Computed values

vdW-DF-C09 run on IFCl₂ (P1̄, No. 2) (remark: without LO-TO splitting) finished: ω_max(Γ) = 484 cm⁻¹
DFT (r2SCAN) run on SrCuSeF (P4/nmm, No. 129) finished: cell volume per atom = 18.2 Å³/atom; vs observed: volume 18.25 Å³/atom (diffraction)